Simulation summary

Crystal	Space group	Case	Theory	Remark	Result	lab value
orthorhombic HfZrNb₂O₈	Pmm2	-	DFT (r2SCAN)	doubtful: the average over energy may be far from the value at the Fermi level itself, and can even change the other way	near-Fermi-level density of states (DOS, window half-width ≈ 0.4 eV) 0.479 states/eV per atom	-
rhombohedral BiGaSe₂Te	R3m	-	PET-OMAD-S+D3(BJ) (machine-learned potential)	without LO-TO splitting	highest-frequency Γ mode without LO–TO splitting 180 1/cm	-
trigonal FeCoO₂	P3m1	-	DFT (PBEsol)	-	computed E_gap 0.00 eV	-
Tl3Br2I	P-6m2	+1% uniaxial strain along [0001]	HSE06@PBE	-	computed E_g (direct) 2.226 eV	-
orthorhombic SnHfSi₂O₈	Pmmm	on the lattice of SnGeSi2O8	HSE06@PBE	-	computed E_g (direct) 3.930 eV	-
tetragonal PdSe (palladium monoselenide)	P4₂/m	-3.6% uniaxial strain along [110]	DFT (r2SCAN)	-	near-Fermi-level density of states (DOS, window half-width ≈ 0.4 eV) 0.157 states/eV per atom	-
ordered In₀.₅Ga₀.₅S	-	two-dimensional (2D) nanosheet	DFT (PBE)	-	electron band mass 0.22 mₑ	-
Pd2Ni2GeSi3	Pm	-	DFT (PBE)	-	ΔE_f -0.46 eV/atom	-
SnPtSe₄	-	two-dimensional (2D) nanosheet, +2.4% uniaxial strain in its plane, at right angles to a shortest lattice vector	PBE0@PBE	-	computed E_g (direct) 2.376 eV	-
rhombohedral BiAlO₃	R3m	-	PW91	-	directional harmonic mean hole mass ⟨1/m_h*⟩⁻¹ 1.420 mₑ	-
orthorhombic ordered W₀.₅Mo₀.₅N	Pmm2	-0.75% uniaxial strain along [010]	SevenNet-l3i5 (machine-learned potential)	-	volume per atom 10.4 A^3/atom	-
In3Cu5O4	Cm	-	DFT (PBEsol)	-	volume per atom 15.5 A^3/atom	-
tetragonal CuO (copper monoxide)	P4₂/mmc	+3% shear strain between [110] and [001]	PW91	-	computed E_gap 0.00 eV	-
CaHfAs2	R-3m	-0.5% biaxial strain in the (0001) plane	MACE-MPA-0 (machine-learned potential)	-	E(ε) − E(0) 0.481 meV per atom; half-trace of the in-plane stress tensor (compression negative) -0.680 GPa	-
Rh2P	Fm-3m	-	DFT-LDA	-	near-Fermi-level density of states (DOS, window half-width ≈ 0.2 eV) 0.308 states/eV per atom; Fermi-surface average of v_F 8.813 10⁵ m/s	-
Rb2NaYF6	Fm-3m	on the lattice of Cs2NaYF6	PET-MAD-S 1.6+D3(BJ) (machine-learned potential)	-	longitudinal sound speed in the polycrystalline material 3.902 km/s; aggregate shear-wave velocity V_S 2.325 km/s; Debye temperature from elastic wave velocities 292.0 K	-
orthorhombic ordered HgSe₀.₈Te₀.₂	Imm2	-	r2SCAN+D3(BJ)	doubtful: it includes the strain energy of another functional's geometry	ΔE_f -0.25 eV/atom	-
cubic BaCaTi₂O₆	Fm3̄m	+1% biaxial strain in the (110) plane	PET-OMAD-S (machine-learned potential)	without LO-TO splitting	highest-frequency Γ mode without LO–TO splitting 783 1/cm	-
tetragonal Ho₅Ni₂Sb	I4/mcm	-	DFT (PBE)	-	volume per atom 23.9 A^3/atom	volume 23.85 Å³/atom (diffraction)
trigonal ordered Mg₀.₂₅Zn₀.₇₅O	P3m1	-2% uniaxial strain along [0001]	DFT (PBEsol)	doubtful: the differences between the cells may be largely numerical noise or rounding	directional harmonic mean hole mass ⟨1/m_h*⟩⁻¹ 0.618 mₑ	-
KSn3P3	Pnma	-	DFT (PBE)	-	minimum optical phonon frequency ω_min at the Γ point (imaginary modes negative) 14.30 1/cm	-
ThCr2Si2-type LaCo₂P₂	I4/mmm	-	WC	-	net magnetic moment μ 0.18 μB/atom	saturation moment per atom 0.16 μB
PbSi5C6	P3m1	-3.6% biaxial strain in the (0001) plane	PET-OMat-S (machine-learned potential)	-	volume per atom 11.0 A^3/atom	-
orthorhombic ReB	Cmcm	-	DFT (r2SCAN)	-	computed E_gap 0.00 eV	-
Cu2TlTe2	I4/mmm	-	DFT (PBE)	-	near-Fermi-level density of states (DOS, window half-width ≈ 0.2 eV) 0.352 states/eV per atom	-
orthorhombic CuInO₂ (copper indium oxide)	Pna2₁	-	HSE03	-	computed E_gap 1.35 eV	-
rhombohedral ordered Mg₀.₇₅Zn₀.₂₅O	R3̄m	at 6 GPa	DFT (PBEsol)	-	lattice parameter a 2.958 Å; cell parameter along the c axis 28.90 Å; ρ_calc 4.601 g/cm³; nearest-neighbor distance averaged over all atoms 2.082 Å; d_min(Mg–first shell) 2.071 Å; longest Mg–neighbour distance in the first coordination sphere 2.087 Å	-
ferroelectric orthorhombic zirconium(IV) oxide	-	+2.4% uniaxial strain along [001], other dimensions held	DFT (PBEsol)	-	E(ε) − E(0) 6.949 meV per atom; uniaxial normal stress (compression negative) 8.755 GPa	-
SnSiO4	P21	+3.6% uniaxial strain along [100]	mBJ	-	computed E_gap 4.53 eV	-
monoclinic WAs₂O₇	P2₁/c	+0.8% biaxial strain in the (010) plane	DFT-LDA	-	longest As–neighbour distance in the first coordination sphere 2.335 Å; ε_zz (z normal to the (010) plane) -1.028 %	-
B2 nickel monoaluminide	-	-	AM05	-	near-Fermi-level density of states (DOS, window half-width ≈ 0.2 eV) 0.410 states/eV per atom; Hill shear modulus 83.10 GPa; Young's modulus (Voigt–Reuss–Hill average) 215.4 GPa; c11 230.0 GPa; c12 149.2 GPa; c44 134.1 GPa	shear modulus 70 GPa (single crystal, aggregate average of measured single-crystal constants), Young's modulus 206 GPa (B2), C11 199 GPa, C12 135.4 GPa (single crystal), C44 113 GPa (β2 (CsCl type), single crystal, 298 K)
Hf₂ZrS₆	-	two-dimensional (2D) nanosheet, +2% biaxial strain in its plane	SCAN	-	directional harmonic mean hole mass ⟨1/m_h*⟩⁻¹ 0.273 mₑ	-